According to PBEsol, Hf$_8$Al$_4$CN$_3$ in P$\bar{3}$m1, trigonal (+4.5% biaxial strain in the (0001) plane) has a V/N of 16.5 A^3/atom.
According to PBEsol, In4PAs2Sb in I-42m has an a of 6.152 angstrom, a lattice parameter c of 12.24 angstrom, a ρ$_{calc}$ of 5.462 g cm⁻³ and an average nearest-neighbor distance of 2.609 angstrom.
According to PBEsol, ScZnAlO$_4$ in R3m, rhombohedral (+1% biaxial strain in the (0001) plane) has a V/N of 10.9 A^3/atom.
At the HSE06@PBE level, SrPbAsI in Pmm2, orthorhombic shows a calculated band gap E$_g$ of 0.64 eV.
According to r2SCAN, NbMo$_2$N$_3$ in P$\bar{6}$m2, hexagonal (+1% biaxial strain in the (10-10) plane) has a mean density of states in a window of roughly ±0.4 eV centred on E$_F$ of 0.428 states/eV per atom, a strain energy of 4.076 meV per atom and an average in-plane stress (tensile positive) of 6.714 GPa.
According to PBEsol, HfMoCN in P3m1, trigonal (-3% biaxial strain in the (0001) plane) has a (0001) out-of-plane strain of 1.071 %.
According to LDA (VWN), CsKBr$_2$ in P$\bar{3}$m1, trigonal (+1.5% biaxial strain in the (0001) plane, other dimensions held) has a calculated direct band gap of 3.945 eV.
According to PBEsol, Ge$_3$Hf$_3$N$_8$ in Pm, monoclinic has a V/N of 14.3 A^3/atom.
At the MACE-MPA-0 (machine-learned potential) level, Mg2TiSnO6 in R3 shows a frequency of the lowest Γ-point optical mode (negative values denote imaginary frequencies) of 170.7 cm-1.
According to PBEsol, Nb3Sn in Pm-3m (+2.4% shear strain between [001] and [110]) has a mean density of states in a window of roughly ±0.2 eV centred on E$_F$ of 0.994 states/eV per atom, a strain energy of 2.886 meV per atom and a shear stress of 2.098 GPa.
According to PW91, a 2D sheet of MoW$_3$S$_2$Se$_6$ (+1% biaxial strain in its plane) (remark: doubtful) has a VBM depth below vacuum of 5.53 eV.
According to PBEsol, Sn4SeTe3 in P4/mmm (-1.5% biaxial strain in the (001) plane) has a V/N of 29.0 A^3/atom.
According to GFN1-xTB (tight binding), Mo3ReS8 in Imm2 (-1.2% uniaxial strain along [100]) (remark: doubtful: it relaxed to a cell whose proportions differ from the given one's by over 8%) has a mean density of states in a window of roughly ±0.4 eV centred on E$_F$ of 0.234 states/eV per atom, a strain energy of 0.846 meV per atom and a uniaxial tensile stress (negative in compression) of -1.303 GPa.
At the PET-OMAD-S (machine-learned potential) level, NbWO$_5$ in Pmc2$_1$, orthorhombic shows a Hill shear modulus of 24.59 GPa, an E$_{Hill}$ of 56.07 GPa, a Voigt-Reuss-Hill Poisson ratio ν$_{VRH}$ of 0.140, a v$_L$ (polycrystal) of 3.383 km s⁻¹, a shear sound speed (polycrystalline) of 2.188 km s⁻¹ and a Debye temperature from elastic constants of 280.9 K.
According to PBE+D2, Al2AsSb in R3m has a V/N of 25.5 A^3/atom.
According to PBE, LAO in Imma, orthorhombic has a calculated direct band gap of 3.894 eV. As measured, LaAlO3 (perovskite, R-3c) has a band gap of 5.6 eV.
According to RPBE, bismuth oxyselenide in I4/mmm, tetragonal (-0.8% biaxial strain in the (110) plane) has a calculated band gap E$_g$ of 0.31 eV.
According to MACE-MPA-0 (machine-learned potential), rutile niobium dioxide has a V/N of 12.2 A^3/atom. As measured, NbO2 (I41/a) has a volume of 11.59 Å³/atom (diffraction).
According to PBE, Zr2WHfSi4 in Pm has a mean density of states in a window of roughly ±0.2 eV centred on E$_F$ of 0.490 states/eV per atom.
At the vdW-DF-cx level, Zr$_2$HfO$_6$ in I4/mmm, tetragonal (at 6 GPa) shows a V/N of 10.7 A^3/atom.
According to PET-OMat-S (machine-learned potential), Mo6C5 in C2/m has a frequency of the lowest Γ-point optical mode (negative values denote imaginary frequencies) of 73.80 cm-1.
At the r2SCAN level, tungsten(VI) oxide in Cmcm, orthorhombic (-3% uniaxial strain along [100]) (remark: without LO-TO splitting) shows an ω$_{max}$(Γ) of 1006 cm-1.
At the PBE+D3(BJ) level, As$_4$SSe$_3$I$_4$ in Pm, monoclinic (on the lattice of Sb4SSe3I4) shows a hole conductivity effective mass (directional harmonic mean) of 1.499 m₀.
At the PBE level, spinel CdIn2O4 in Fd-3m shows a ρ$_{calc}$ of 6.638 g cm⁻³, an average nearest-neighbor distance of 2.219 angstrom, an a of 9.332 angstrom and a mean distance between the cadmium site and the 4 closest atoms of 2.234 angstrom. When it is measured, the density is 6.92 g/cm³ (spinel, powder) and a = 9.167 Å (spinel).